Calculated properties

[DFT-PBEsol] orthorhombic MnPd5 (Cmmm, no. 65): V/N = 14.4 A^3/atom
[PET-OMat-S (machine-learned potential)] tetragonal Ni3Pt5Si4 (I-42m, no. 121), I-42m atomic arrangement with 58% mixed pairs: formation energy per atom = -0.59 eV per atom
[DFT (r2SCAN)] orthorhombic La2NiCuSi4 (Amm2, no. 38), -1.2% (001) biaxial strain: a-axis length = 4.052 Å, cell parameter along the b axis = 4.199 Å, unit-cell parameter c = 16.98 Å, theoretical density = 5.891 g cm⁻³, mean nearest-neighbour distance = 2.549 Å, minimum first-shell distance around Cu = 2.392 Å
[vdW-DF3-opt1] tetragonal Sc2Rh4PbAl (P4/mmm, no. 123): DOS near E_F (about ±0.2 eV) = 0.301 states/eV per atom
[r2SCAN+D3(BJ)-ATM] cubic perovskite KNbO3, uniaxially strained by +1% along [001]: computed min. direct gap = 2.618 eV
[hybrid DFT (HSE06)] Mg4SSe2Te (C222), -0.8% uniaxial strain along [001]: computed band gap = 3.19 eV
[MACE-MPA-0 (machine-learned potential)] trigonal Li7Ag2 (P-31m, no. 162) (remark: without LO-TO splitting): highest-frequency Γ mode without LO–TO splitting = 353 cm⁻¹
[MS-B86bl] triclinic C8H9NSe (P-1, no. 2), +1.5% (001) biaxial strain: computed min. direct gap = 2.316 eV
[HISS] urea phase IV (CH4N2O), pressure: 2 GPa: computed min. direct gap = 7.991 eV, directional harmonic mean hole mass ⟨1/m_h*⟩⁻¹ = 3.220 mₑ
[DFT-PBEsol] Ga2PSb (P3m1): elastic stiffness c44 = 29.83 GPa, polycrystalline Poisson's ratio ν (Hill average) = 0.264, estimated Vickers hardness (empirical correlation) = 5.323 GPa, longitudinal sound speed in the polycrystalline material = 4.679 km s⁻¹, polycrystalline shear wave velocity = 2.650 km s⁻¹, Debye temperature derived from elastic moduli = 303.5 K
[hybrid DFT (HSE06)] monoclinic Pt3Si, +1.5% (001) biaxial strain: DOS near E_F (about ±0.2 eV) = 0.144 states/eV per atom
[BLYP] tetragonal Ca2HfO4 (I4/mmm, no. 139): effective mass of electrons = 0.48 mₑ
[hybrid DFT (HSE06)] rhombohedral Si (R-3m, no. 166) (remark: doubtful: it relaxed to a cell whose proportions differ from the given one's by over 8%): computed band gap = 0.00 eV [experimental value: Si (diamond cubic, Fd-3m): band gap 1.1 eV]
[SevenNet-0 (machine-learned potential)] LaGaSn (P6/mmm): bulk modulus B = 44 GPa
[r2SCAN+rVV10] 2H-MoTe2 (P63/mmc), +1.5% biaxial strain in the (11-20) plane: lattice strain perpendicular to the (11-20) planes = -0.463 %
[TASK] orthorhombic CrFCl2 (Immm, no. 71), +2% (001) biaxial strain (remark: doubtful): effective mass of electrons = 1.08 mₑ